According to r2SCAN with the gap of HSE06, with independent particles, wolframite-type GaNbO₄ has a film extinction coefficient at 193 nm of 1.45 and a n (film, λ = 193 nm) of 2.53. At the HSEsol level, Ba6Sn2NCl (P21/c) shows a theoretical minimum direct band gap of 0.79 eV, a density ρ of 5.04 g cm⁻³ and a formation energy with respect to competing phases of -13 meV atom⁻¹. According to r2SCAN+rVV10, InGaSe₃ (No. 160) has a cell volume per atom of 25.2 Å³ per atom. At the r2SCAN, from the Fermi surface level, KSnS₂ (No. 194) shows a ⟨ω_p⟩ (r2SCAN) of 2.84 eV. At the HSE06 level, Bi5V3O15 (P1) (temperature: 300) shows a κ_L along the highest-κ_L direction (BTE, HSE06, 300 K) of 1.27 W/(m K), an average isotopically pure lattice thermal conductivity at 300 K (BTE, HSE06) of 0.99 W/(m K), a relative contribution of four-phonon processes to the scattering of heat-carrying modes at 300 K, from the Boltzmann transport equation with HSE06 of 17.2 %, a cutoff MFP giving half of the total lattice thermal conductivity at 300 K by the BTE with the HSE06 hybrid functional of 9.3 nm, a HSE06 lattice thermal conductivity in the a direction at 300 K from the phonon BTE of 0.88 W/(m K) and a κ_L along b at 300 K (BTE, HSE06) of 1.23 W/(m K). According to HSE06, eulytine-type Bi₄Ge₃O₁₂ has an E_f of -1.47 eV atom⁻¹. According to r2SCAN+rVV10, In₃GeO₆ (No. 206) has a magnetic moment per atom of 0.00 Bohr magnetons per atom. At the r2SCAN level, ZnCo2O4 (Fd-3m) shows a high-frequency dielectric constant ε_∞ (r2SCAN) of 6.82. At the strained cells' levels (r2SCAN, without spin-orbit coupling) level, Sr₂SbI (No. 166) (temperature: 900, bands: hse06, carriers: electrons, doping: 19) shows a conduction-band deformation potential of 3.3 eV. At the HSE06 level, AgInGa₂As₂S₂ (No. 26) shows a theoretical band-gap energy of 1.19 eV. According to HSE06, N₂S₄O₂ (No. 2) has a theoretical band-gap energy of 2.87 eV. At the a learned potential, on a structure that the potential relaxed and DFT didn't level, Pd₅SnGe₂ (No. 140) shows a volume after relaxation with a machine-learning interatomic potential instead of DFT of 15.30 Å³ per atom, a MLIP formation energy (MLIP-relaxed structure, no DFT relaxation) of -0.533 eV atom⁻¹ and a machine-learned force field energy above the hull of competing phases (MLFF-optimised geometry, not optimised by DFT) of 79 meV atom⁻¹. According to r2SCAN+U, CuHg₃O₄ (No. 15) (temperature: 300) (remark: without scattering by spins) has a lattice thermal conductivity along the most conductive direction at 300 K (BTE, r2SCAN+U) of 2.46 W/(m K), an average lattice thermal conductivity of the isotopically pure crystal at 300 K (BTE, r2SCAN+U) of 2.18 W/(m K), a r2SCAN+U phonon thermal conductivity in the a direction at 300 K from Boltzmann transport theory of 2.11 W/(m K), a b-axis κ_L at 300 K from the phonon BTE with r2SCAN+U of 2.03 W/(m K) and a κ_ph ∥ c (300 K, BTE, r2SCAN with Hubbard U) of 2.33 W/(m K). Measurements on RuAsS (P21/c) find an optical gap of 1.2 eV (arsenopyrite type, 298 K, approximate, diffuse reflectance). At the HSE06 level, ruarsite (RuAsS) shows a theoretical band-gap energy of 1.59 eV. At the HSE06 level, NaSnSi2As3 (P63) shows a theoretical band-gap energy of 0.24 eV. According to r2SCAN, CaTb₃Sc₄Te₈ (No. 166) has a density ρ of 6.45 g cm⁻³, a formation energy with respect to competing phases of 65 meV atom⁻¹ and a density of states at the Fermi level of 0.67 per eV per atom. At the r2SCAN+U level, Cu₅O₆ (No. 10) shows a theoretical minimum direct band gap of 0.67 eV. According to HSE06, Li₂Zn₃Ge₃O₄N₄ (No. 81) (temperature: 300) has a lattice thermal cond. κ_latt ∥ c (T = 300 K, HSE06, Boltzmann eq.) of 7.87 W/(m K). According to r2SCAN, Nb₁₂Ge₃Sb (No. 202) has an E_f of -0.34 eV atom⁻¹. According to r2SCAN, a L10 NiZn(110) slab (no spin) has a work function φ of 4.55 eV. At the r2SCAN level, Y2TaIr2PtSb3 (I-4m2) shows a magnetic moment per atom of 0.00 Bohr magnetons per atom. According to HSEsol, YSb₃S₆ (No. 31) has a theoretical minimum direct band gap of 1.77 eV, a density ρ of 4.60 g cm⁻³ and a formation energy with respect to competing phases of 19 meV atom⁻¹. According to r2SCAN+rVV10, an ordered In₀.₂₅Ga₀.₇₅Sb(310) slab (No. 215) has an E_surf of 0.71 J m-2. At the HSE06 level, MgSe₂ (No. 58) (temperature: 300) shows a κ_L along the highest-κ_L direction (BTE, HSE06, 300 K) of 8.36 W/(m K), an average isotopically pure lattice thermal conductivity at 300 K (BTE, HSE06) of 7.10 W/(m K), a relative contribution of four-phonon processes to the scattering of heat-carrying modes at 300 K, from the Boltzmann transport equation with HSE06 of 10.8 %, a cutoff MFP giving half of the total lattice thermal conductivity at 300 K by the BTE with the HSE06 hybrid functional of 27.7 nm, a HSE06 lattice thermal conductivity in the a direction at 300 K from the phonon BTE of 6.48 W/(m K) and a κ_L along b at 300 K (BTE, HSE06) of 5.50 W/(m K). At the Meep, on r2SCAN+rVV10 with the gap of HSE06 level, V3SbO10 (Pc) shows a wire-grid PER at 248 nm of 28.0 dB and a transmission of the wire grid at 248 nm of 47 %. In the lab, GdScO3 (Pnma) shows a volume of 12.47 Å³/atom (diffraction). According to r2SCAN, GdScO3 (Pnma) has a cell volume per atom of 12.5 Å³ per atom. According to r2SCAN, the (111) surface of HgBe3Te4 (I-42m) (remark: may be polar) has an E_surf of 0.50 J m-2. At the r2SCAN+rVV10 level, a Pb₄Bi₃(110) slab (No. 220) shows an E_surf of 0.49 J m-2. According to r2SCAN, a LaGa₂(101̄2) slab (No. 191) has a work function φ of 3.20 eV. According to r2SCAN+rVV10, ordered MgTe₀.₇₅S₀.₂₅ (No. 156) has a frequency of the lowest Γ-point optical mode of 31 cm-1, an ω_max(Γ) with LO–TO splitting of 389 cm-1 and a mean infrared-active phonon frequency of 250 cm-1. At the r2SCAN level, V3S5 (C2/m) shows a modulus of elasticity in shear of 30 GPa and a Young's modulus of 72 GPa. According to HSE06, Ag₃CuZnBeSi₂Se₇S (No. 1) has a theoretical band-gap energy of 2.26 eV.